{"formula": "InCu5Au6", "sg": "P2/m", "xc": "HSE06", "calculated band-gap energy [eV]": 0.0}
{"formula": "Ir3Mo", "sg": "P63/mmc", "xc": "PBEsol", "volume per atom [Å³ per atom]": 14, "expt.": "volume 14.29 Å³/atom (diffraction)"}
{"formula": "Mo4TaCN4", "sg": "P3m1", "case": "O-for-C substitution, 1 of 4 replaced", "xc": "r2SCAN", "substitution energy E_sub [eV]": -0.4}
{"formula": "SnMnSe4", "sg": "P2/m", "case": "ultrathin sheet, 1L nanosheet", "xc": "TASK", "calculated band-gap energy [eV]": 0.3}
{"formula": "Sn3TiS8", "sg": "R-3m", "case": "P-for-S substitution (next to 2 Sn and 1 Ti), 1 of 16 replaced", "xc": "LDA", "remark": "doubtful", "cell spin magnetic moment [μ_B]": 0.000, "maximum atom-resolved spin moment [μ_B]": 0.000}
{"formula": "wolframite-type MoNiO4", "sg": "P2/c", "xc": "GW (G0W0 from r2SCAN)", "remark": "not the ground state", "calculated widest gap in the density of states around EF [eV]": 2.262, "calculated electronic gap between occupied and empty levels [eV]": 2.262, "expt.": "band gap 1.7 eV (polycrystal, 295 K, optical reflectance edge)"}
{"formula": "La5YAg4", "sg": "P4/mmm", "xc": "r2SCAN", "DOS within ~0.2 eV of EF [states/eV per atom]": 1.036}
{"formula": "TiTaAl4", "sg": "I-4m2", "case": "neutral Al vacancy (next to 8 Al and 4 Ta), 24-atom cell, from the pure elements", "xc": "HSE06", "remark": "doubtful: it includes the strain energy of another functional's geometry", "defect formation energy [eV]": 1.6}
{"formula": "Li2MgSi", "sg": "F-43m", "case": "neutral Mg vacancy, 64-atom cell, from the pure elements", "xc": "LDA", "remark": "doubtful: it includes the strain energy of another functional's geometry", "defect formation energy [eV]": -0.6}
{"formula": "Co3PdN", "sg": "Pm-3m", "case": "neutral Pd vacancy, 40-atom cell, from the pure elements", "xc": "MACE-MPA-0 (machine-learned potential)", "defect formation energy [eV]": 1.5}
{"formula": "Sn4AuSb3", "sg": "Pmn21", "case": "(110) facet, film thickness 12.0 Å", "xc": "r2SCAN", "average nearest-neighbor distance [Å]": 2.714, "slab thickness between the outermost nuclei [Å]": 11.20, "min. internuclear distance [Å]": 2.611}
{"formula": "ordered In0.5Ga0.5N", "case": "(100)-oriented film, ~8 Å thick ({11-20} of the parent hexagonal lattice), outermost In replaced by Al", "xc": "LDA", "E_vac − E_CBM [eV]": 4.8}